First-principles data

RuSi2 (Fm-3m) (fixed NiSi2 cell) was studied in LDA, where its mean distance to the nearest neighbour equals 2.319 Å and its mean distance from the Ru site to its 8 nearest neighbours equals 2.319 Å.

Within PBE, AlInN2 (Cm) is found to have an energy of formation of -0.54 eV/atom.

Within r2SCAN, Ni4SrBa3F16 (Cm) is found to have a calculated gap between filled and empty bands at the mesh's k-points, which can be wider than the band gap (0 if under 0.1 eV) of 2.61 eV.

AlB7As8 (Imm2) was studied in PBE+D3(BJ), where its energy of formation equals 0.55 eV/atom.

In4Te2SeS (P3m1) was studied in SevenNet-l3i5+D3(BJ) (machine-learned potential) (remark: without LO-TO splitting), where its top optical phonon equals 231 cm-1.

Al5P3As2 (R3m) (-1% uniaxial strain along [0001]) was studied in MACE-MPA-0 (machine-learned potential) (remark: without LO-TO splitting), where its top optical phonon equals 438 cm-1.

Ba-I was studied in PBEsol, where its density equals 3.885 g/cm³, its mean distance to the nearest neighbour equals 4.240 Å, its lattice constant a equals 4.896 Å and its mean distance from the Ba site to its 8 nearest neighbours equals 4.240 Å. In the lab, it shows a density of 3.59 g/cm³ (bcc, 293 K, X-ray diffraction) and a = 5.023 Å (α, bcc, 298 K).

VTa3O10 (Amm2) was studied in PBEsol (remark: doubtful), where its mean electron mass equals 1.36 m_e.

Within PBE, rhombohedral YOF (R-3m) (-2.4% isotropic strain within the (0001) plane) is found to have a calculated smallest direct gap of 5.236 eV. In the lab, unstrained YOF (R-3m) shows a band gap of 7.2 eV (powder).

YSc2InN4 (I-4m2) was studied in PBE (remark: doubtful), where its static permittivity equals 83.0.

cubic K2SnBr6 (Fm-3m) was studied in PBE, where its density equals 3.518 g/cm³, its mean distance to the nearest neighbour equals 2.910 Å, its lattice constant a equals 10.85 Å and its mean distance from the Sn site to its 6 nearest neighbours equals 2.645 Å. Measurements on it find a = 10.5 Å (J1_1 (K2PtCl6 type), diffraction). Measurements on K2SnBr6 (phase not stated) find a density of 3.78 g/cm³.

Within CHGNet 0.3.0 (machine-learned potential), cubic perovskite SnPbO3 is found to have a bulk modulus of 137 GPa.

MoW3S8 (P-6m2) ([0001] axis strained uniaxially by +1.2%) was studied in PBE+D3(BJ) (remark: without LO-TO splitting), where its top optical phonon equals 466 cm-1.

Within RPBE, TiSiO4 (Cmmm) is found to have a volume of 9.6 Å³/atom.

A 2D slab of GeSb2Se2Te2 (uniaxial strain of +1.5% parallel to the shortest primitive vector, no Poisson relaxation) was studied in LDA (remark: doubtful), where its ionization energy equals 6.12 eV.

Within PET-OMat-S (machine-learned potential), MnFeNaO4 (Imma) ([001] axis strained uniaxially by +1.5%) is found to have an energy relative to the unstrained cell of 0.660 meV/atom and a uniaxial stress, positive in tension of 1.256 GPa.

BaTeO4 (F-43m) was studied in MACE-MPA-0 (machine-learned potential) (remark: without LO-TO splitting), where its top optical phonon equals 790 cm-1.

Within r2SCAN, Mo2Ti2Ge3Si5 (Amm2) is found to have a volume of 14.3 Å³/atom.

RuTaO4 (P2_1/c) was studied in PBE (remark: doubtful: it includes the strain energy of another functional's geometry), where its energy of formation equals -1.78 eV/atom.

Within PET-OMAD-S (machine-learned potential), NbTaK2O6 (R3m) (+1.5% isotropic strain within the (0001) plane) is found to have an energy relative to the unstrained cell of 5.244 meV/atom and a mean in-plane stress, positive in tension of 4.277 GPa.

Within PBE, LaSe (Fm-3m) (on the lattice of LaS) is found to have a density of states within about 0.2 eV of the Fermi level of 0.550 states/eV per atom, a mean Fermi velocity of 7.280 10⁵ m/s, a shear modulus (Hill average) of 38.81 GPa, a Young's modulus (Hill average) of 104.4 GPa, an elastic constant C11 of 278.9 GPa and an elastic constant C12 of 29.31 GPa.

Within PBE, CuScRbN2 (P-4m2) is found to have a volume of 19.2 Å³/atom.

Hf2SrBaO6 (Fm-3m) (fixed BaSrTi2O6 cell) was studied in HSE03, where its calculated smallest direct gap equals 5.177 eV.

Within r2SCAN, PdPt3Ir2Si3 (Amm2) (remark: doubtful: it includes the strain energy of another functional's geometry) is found to have an energy of formation of -0.50 eV/atom.